orthorhombic Pb(OH)I (Pnma, #62); r²SCAN; magnetic moment per atom: 0.00 μB per atom
orthorhombic magnesium cadmium selenide (Mg$_{4}$CdSe$_{5}$) (Cmc2$_{1}$, #36), temperature: 900, bands: hse06, carriers: electrons, doping: 19; strained cells' stresses (r²SCAN); longitudinal elastic constant supplied to AMSET: 72 GPa
MgZr5In3 (P63/mcm); r²SCAN with the coupling to phonons; γ (r2SCAN, with SOC correction if any): 23.73 mJ/(mol K²)
trigonal chromium carbide (Cr$_{2}$C) (P-31m, #162); r²SCAN; magnetic moment per atom: 0.00 μB per atom
ScHf4C5 (R-3m); r²SCAN; shear modulus μ: 160 GPa; Young's modulus E: 387 GPa
tetragonal beryllium tin antimonide (BeSnSb$_{2}$) (I-42d, #122), (112) facet; r²SCAN+rVV10 (remark: may be polar); surface energy: 0.78 J/m²
GeSe2 (Pa-3); r²SCAN; E$_{f}$: 0.10 eV/atom; vs lab value: GeSe2 (phase not stated): formation enthalpy = -93.2 kJ/mol (298.15 K)
beta-FeMoO4 (C2/m); r²SCAN+U; E$_{f}$: -1.84 eV/atom; vs lab value: formation enthalpy = -1060 kJ/mol, or -1.831 eV/atom (298 K, Kubaschewski's thermochemical tables)
monoclinic lithium manganese titanium oxide (LiMnTiO$_{4}$) (C2/c, #15); r²SCAN+U; largest atomic magnetic moment: 3.30 μ_B; magnetisation μ$_{0M}$: 0.00 T; FM stabilisation energy against the most favourable competing order: -16 meV per magnetic atom
Hf2TcAl (Fm-3m); r²SCAN; crystallographic density D$_{x}$: 11.17 g/cm^3; E$_{hull}$ (compound itself excluded from the hull): 100 meV atom⁻¹; cohesive energy (E$_{coh}$): 6.13 eV/atom; Fermi-level density of states: 0.38 per eV per atom
rhombohedral indium selenide (InSe) (R3m, #160), gap: HSE06, wavelength: 2000, height: 310; r²SCAN with the gap of HSE06, with independent particles; highest principal refractive index n$_{max}$ (2000 nm): 2.98
cubic molybdenum zinc nitride (Mo$_{3}$Zn$_{3}$N) (Fd-3m, #227); r²SCAN; crystallographic density D$_{x}$: 9.28 g/cm^3; E$_{hull}$ (compound itself excluded from the hull): -26 meV atom⁻¹; cohesive energy (E$_{coh}$): 3.95 eV/atom; Fermi-level density of states: 0.54 per eV per atom